Simulation summary

| Compound | Space group | observed | Functional | Volume [Å³/atom] |
|---|---|---|---|---|
| NbVO5 | P-1 | - | DFT-r2SCAN | 13.0 |
| Co(OH)3 | No. 8 | - | r2SCAN+U+rVV10 | 6.8 |
| TeSe2 | No. 12 | - | r2SCAN+D4 | 28.6 |
| Li2ZnGeSe4 | No. 7 | volume 23.15 Å³/atom (296 K, diffraction) | HSEsol | 22.9 |
| LiSnF3 | R3m | - | r2SCAN+rVV10 | 12.9 |
| Mn2Os | No. 63 | - | DFT-r2SCAN | 13.4 |
| Hf3Ru2Si3 | Cmcm | - | DFT-PBE | 16.5 |
| RbInSn2 | No. 19 | - | DFT-r2SCAN | 33.5 |
| SrCa2WO6 | No. 7 | - | PBE0 | 13.4 |
| AcSbTe | Pnma | - | DFT-r2SCAN | 34.7 |
| Ba4Mg | I4/mmm | - | DFT-r2SCAN | 57.3 |
| PbFeO2F | No. 99 | - | r2SCAN+U | 14.1 |
| MgNi2Sn2 | No. 164 | - | DFT-r2SCAN | 17.2 |
| TlYZr2S6 | No. 193 | - | r2SCAN+rVV10 | 27.9 |
| CsRbAu2 | P-3m1 | - | DFT-PBE | 48.1 |
| RbAl(SeO4)2 | P-1 | - | DFT-r2SCAN | 15.6 |
| NaBaBO3 | C2/m | volume 13.52 Å³/atom (296 K, diffraction) | DFT-r2SCAN | 13.5 |
| Li7Sn | No. 166 | - | DFT-PBE | 18.6 |
| B20 FeGe | No. 198 | volume 12.89 Å³/atom (diffraction) | DFT-r2SCAN | 13.2 |
| (C4H8O2)(C2Cl2) | No. 12 | - | r2SCAN+D4 | 11.4 |
| GdRh2Pb | No. 225 | - | DFT-r2SCAN | 19.1 |
| K2V2Br5F | No. 4 | - | DFT-r2SCAN | 28.4 |
| HgZr2O4F2 | No. 12 | - | r2SCANh | 14.5 |
| FeScSbO6 | No. 102 | - | DFT-PBE | 11.1 |